Computed values

* GaI2 (R3c): r2SCAN+rVV10 shifted to the HSE06 gap refractive index at 589 nm (across c) 2.36, refractive index at 589 nm (along c) 2.41
* CuC2N8·H2O (C2/c): r2SCAN shifted to the HSE06 gap refractive index at 589 nm (at 56° from c) 1.65, refractive index at 589 nm (along b) 1.75, refractive index at 589 nm (at 17° from a) 1.89
* Ba(H2Se)(SeH)2 (Pmc2_1): r2SCAN+rVV10 shifted to the HSE06 gap refractive index at 589 nm (along a) 2.15, refractive index at 589 nm (along b) 2.22, refractive index at 589 nm (along c) 2.04
* Cs3TmY2Te6 (C2/m): r2SCAN+rVV10 shifted to the HSE06 gap refractive index at 589 nm (perpendicular to the ab plane) 2.60, refractive index at 589 nm (along a) 2.78, refractive index at 589 nm (along b) 2.78
* Cs2NaRhBr6 (P-3m1): r2SCAN+rVV10 shifted to the HSE06 gap refractive index at 589 nm (across c) 2.01, refractive index at 589 nm (along c) 1.96
* Na2TlYBr6 (R3): r2SCAN shifted to the HSE06 gap + SOC refractive index at 589 nm (across c) 1.91, refractive index at 589 nm (along c) 1.89
* CsNbF6 (R-3): r2SCAN shifted to the HSE06 gap refractive index at 589 nm (across c) 1.54, refractive index at 589 nm (along c) 1.55
* Rb2B2P2O9 (P-1): r2SCAN shifted to the HSE06 gap refractive index at 589 nm (at 16° from a) 1.57, refractive index at 589 nm (nearly perpendicular to the ab plane) 1.59, refractive index at 589 nm (at 34° from b) 1.59
* BaO6H4 (P1): r2SCAN shifted to the HSE06 gap refractive index at 589 nm (at 26° from c) 1.59, refractive index at 589 nm (at 34° from b) 1.61, refractive index at 589 nm (at 49° from a) 1.67
* C17H8Br2O3 (C2/c): r2SCAN+rVV10 shifted to the HSE06 gap refractive index at 589 nm (at 29° from c) 1.61, refractive index at 589 nm (along b) 2.12, refractive index at 589 nm (at 13° from a) 2.52
* Zn2PdCl6 (C2/c): r2SCAN+rVV10 shifted to the HSE06 gap refractive index at 589 nm (along b) 1.78, refractive index at 589 nm (along c) 2.00, refractive index at 589 nm (perpendicular to the bc plane) 2.05
* K2CuIBr6 (I4/mmm): r2SCAN+rVV10 shifted to the HSE06 gap refractive index at 589 nm (across c) 1.52, refractive index at 589 nm (along c) 2.90
* AuSe6Cl2 (P-1): r2SCAN+rVV10 shifted to the HSE06 gap refractive index at 589 nm (at 17° from a) 2.33, refractive index at 589 nm (at 24° from c) 3.03, refractive index at 589 nm (at 45° from b) 3.15
* Ba2AgCo3F12 (C2/m): r2SCAN+U shifted to the HSE06 gap refractive index at 589 nm (at 10° from c) 1.61, refractive index at 589 nm (along b) 1.62, refractive index at 589 nm (at 42° from a) 1.69
* Pb2Cu(OH)4Cl2 (P4mm): r2SCAN+rVV10 shifted to the HSE06 gap refractive index at 589 nm (across c) 1.92, refractive index at 589 nm (along c) 1.84 [experimental value: refractive index 1.98 (at 589 nm, in the basal plane, optical mineralogy in visible light), refractive index 1.85 (at 589 nm, along c, optical mineralogy in visible light)]
* C26H26Br2O2P2 (P-1): r2SCAN+rVV10 shifted to the HSE06 gap refractive index at 589 nm (at 26° from c) 1.70, refractive index at 589 nm (at 34° from a) 1.83, refractive index at 589 nm (at 11° from b) 1.94
* Bi2MnGaO6 (P1): r2SCAN+U shifted to the HSE06 gap refractive index at 589 nm (at 55° from c) 2.36, refractive index at 589 nm (at 17° from b) 2.47, refractive index at 589 nm (at 12° from a) 2.51
* LiScZrS4 (Imma): r2SCAN shifted to the HSE06 gap refractive index at 589 nm (along a) 2.97, refractive index at 589 nm (along b) 2.76, refractive index at 589 nm (along c) 2.85
* ordered K0.5Na0.5MnCl3 (C2/c): r2SCAN+U+rVV10 shifted to the HSE06 gap refractive index at 589 nm (at 23° from a) 1.63, refractive index at 589 nm (along b) 1.64, refractive index at 589 nm (at 31° from c) 1.65
* KNaPaF6 (P-3): r2SCAN shifted to the HSE06 gap refractive index at 589 nm (across c) 1.49, refractive index at 589 nm (along c) 1.51
* Cs2Hg(NO3)2 (C2/m): r2SCAN shifted to the HSE06 gap refractive index at 589 nm (at 11° from c) 1.57, refractive index at 589 nm (at 41° from a) 1.77, refractive index at 589 nm (along b) 1.81
* Tl2CeF6 (Immm): r2SCAN shifted to the HSE06 gap refractive index at 589 nm (along a) 1.86, refractive index at 589 nm (along b) 1.97, refractive index at 589 nm (along c) 1.97
* Ni3V2Se8 (Pbam): r2SCAN shifted to the HSE06 gap refractive index at 589 nm (along a) 3.79, refractive index at 589 nm (along b) 3.29, refractive index at 589 nm (along c) 4.27
* Na2Hf(OH)6 (R-3): r2SCAN+rVV10 shifted to the HSE06 gap refractive index at 589 nm (across c) 1.61, refractive index at 589 nm (along c) 1.63
* ZrHSeI (R3m): r2SCAN+rVV10 shifted to the HSE06 gap refractive index at 589 nm (across c) 3.26, refractive index at 589 nm (along c) 3.02
* MgCr2O2(PO4)2 (P-1): r2SCAN+U shifted to the HSE06 gap refractive index at 589 nm (at 5° from c) 1.30, refractive index at 589 nm (at 46° from a) 2.03, refractive index at 589 nm (at 33° from b) 2.39
* Ca2TaVO6 (P2_1/c): r2SCAN+U shifted to the HSE06 gap refractive index at 589 nm (at 22° from a) 2.14, refractive index at 589 nm (at 23° from b) 2.19, refractive index at 589 nm (at 50° from c) 2.20
* CuSnAsS4 (Imma): r2SCAN shifted to the HSE06 gap refractive index at 589 nm (along a) 4.19, refractive index at 589 nm (along b) 3.97, refractive index at 589 nm (along c) 4.03
* TlCaBiCl6 (P-31c): r2SCAN shifted to the HSE06 gap + SOC refractive index at 589 nm (across c) 2.02, refractive index at 589 nm (along c) 2.00
* CsSr(N3)3 (C2/c): r2SCAN shifted to the HSE06 gap refractive index at 589 nm (at 45° from a) 1.60, refractive index at 589 nm (at 15° from c) 1.71, refractive index at 589 nm (along b) 2.26
* BaCuPuS3 (Cmcm): r2SCAN shifted to the HSE06 gap refractive index at 589 nm (along a) 2.15, refractive index at 589 nm (along b) 2.52, refractive index at 589 nm (along c) 2.82
* CaAg2GeF8 (P2/m): r2SCAN shifted to the HSE06 gap refractive index at 589 nm (at 36° from a) 1.52, refractive index at 589 nm (at 39° from c) 1.54, refractive index at 589 nm (along b) 1.54